crystal  symmetry  system  method  remark  largest on-site spin moment [Bohr magnetons]  experiment
O4 S1 Te1  #9  neutral Li interstitial, 24-atom host supercell  r2SCAN  doubtful: the result may have an error that comes from the set-up or the analysis  0.212  -
Ag1 Cl6 Cr1 Tl2(010)  #12  film thickness 10.3 Å  HSE06  -  2.832  -
Au2 Ho1  #139  -  PBEsol  -  3.659  ordered moment 6.4 μB (for Ho, neutron powder diffraction)
Al1 Ge1 Mn1(100)  #62  film thickness 9.3 Å  PBEsol  -  3.036  -